First-principles data

| crystal | space group | system | theory | result | experiment |
|---|---|---|---|---|---|
| Sc₃InS | Pm3̄m | - | LAK | E_form -0.95 eV atom⁻¹ | - |
| Rb2Zn2OSe2 | C2/m | - | r²SCAN+D3(BJ) | volume per atom 23.4 Å3/atom | - |
| SiO₂ | Pnma | - | optPBE-vdW | volume per atom 8.7 Å3/atom | SiO2 (P3221): volume 12.56 Å³/atom (diffraction) |
| gamma-Ge₃N₄ | Fd3̄m | - | r2SCAN meta-GGA | volume per atom 9.9 Å3/atom | - |
| BaCd2P2 | P-3m1 | - | r2SCAN meta-GGA | volume per atom 25.8 Å3/atom | - |
| monoclinic NiP₂ | - | (010) biaxial strain, ε = +1.5% | PET-OMat-S (machine-learned potential) | strain energy Es 4.967 meV/atom; ⟨σ∥⟩ (tension positive) 3.422 GPa | - |
| BaCdSn | Cmcm | - | r2SCAN meta-GGA | density of states within about 0.4 eV of the Fermi energy 0.276 states/eV per atom; maximum phonon frequency at Γ (simulation cell) 152.1 cm-1 | - |
| ordered Ga₀.₄Al₀.₆As₀.₆Sb₀.₄ | Imm2 | - | MACE-MPA-0+D3(BJ) (machine-learned potential) | GH 28.36 GPa; E_VRH 74.87 GPa; isotropic Poisson ratio (VRH) 0.320; Vickers hardness (empirical model) 4.283 GPa; polycrystalline longitudinal sound velocity 4.842 km s⁻¹; shear sound speed (polycrystalline) 2.492 km s⁻¹ | - |
| HfSe₂ | R3̄m | - | r²SCAN+rVV10 | mass per unit volume 7.202 g cm⁻³; mean nearest-neighbor separation 2.669 Å; unit-cell parameter a 3.754 Å; lattice constant c 19.07 Å; average distance from the Hf site to its 6 nearest neighbors 2.669 Å | HfSe2 (P-3m1): density 7.46 g/cm³ |
| KLi₂F₃ | I4/mmm | - | evGW@r²SCAN | calculated direct gap Eg,dir 13.09 eV | - |
| VSi | P2₁3 | - | GGA-PBEsol | E_form -0.53 eV atom⁻¹ | - |
| Nb3Ir | Pm-3n | - | WC | density of states within about 0.2 eV of the Fermi energy 0.693 states/eV per atom | - |
| CuZnAs | P6₃mc | - | PET-MAD-S 1.6 (machine-learned potential) | softest optical mode frequency at q = 0 (negative if unstable) 30.05 cm-1 | - |
| EuGe2-type CaSi2 | P-3m1 | - | PET-OMAD-S (machine-learned potential) | C44 41.60 GPa; maximum phonon frequency at Γ (simulation cell) 440.4 cm-1; isotropic Poisson ratio (VRH) 0.298; polycrystalline longitudinal sound velocity 6.015 km s⁻¹; shear sound speed (polycrystalline) 3.226 km s⁻¹; elastic-constant Debye temperature TD 390.7 K | - |
| SrCuH₃ | Cmc2₁ | - | mBEEF | electron effective mass m* 0.58 m0 | - |
| VPt₂ | Cmcm | - | GGA-PBEsol | E_form -0.52 eV atom⁻¹ | VPt2 (Immm): formation enthalpy -111.6 kJ/mol (direct synthesis calorimetry at 1473 K) |
| GeTiO₄ | Cc | using the GeSiO₄ cell parameters | HLE16 | calculated band-gap energy 3.81 eV | - |
| MgTa2O6 | Imm2 | - | MACE-MPA-0 (machine-learned potential) | E_form -2.98 eV atom⁻¹ | - |
| CrRh | Pmma | - | SevenNet-l3i5 (machine-learned potential) | volume per atom 13.1 Å3/atom | - |
| CaRhCu4 | F-43m | on the lattice of CaAgCu4 | GGA-PBEsol | density of states within about 0.2 eV of the Fermi energy 0.425 states/eV per atom; unscreened plasma energy averaged over polarisation directions 3.342 eV; ρ0λ averaged over transport directions 16.52 10⁻¹⁶ Ω m² | - |
| ordered Cd₀.₂₅Zn₀.₇₅Se₀.₇₅Te₀.₂₅ | Cm | uniaxially strained by -1.5% along [001] | r2SCAN meta-GGA | volume per atom 25.5 Å3/atom | - |
| CaGa2SiP3N | Cm | - | r2SCAN meta-GGA | ⟨dNN⟩ for N 1.735 Å; ⟨dNN⟩ for P 2.236 Å | - |
| CsLiPdF₆ | P312 | - | mBEEF | volume per atom 17.5 Å3/atom | - |
| ZrTi₂Ag | P4/mmm | - | PBEsol+SOC | density of states within about 0.2 eV of the Fermi energy 0.959 states/eV per atom; average electron speed at the Fermi level 2.222 10⁵ m/s | - |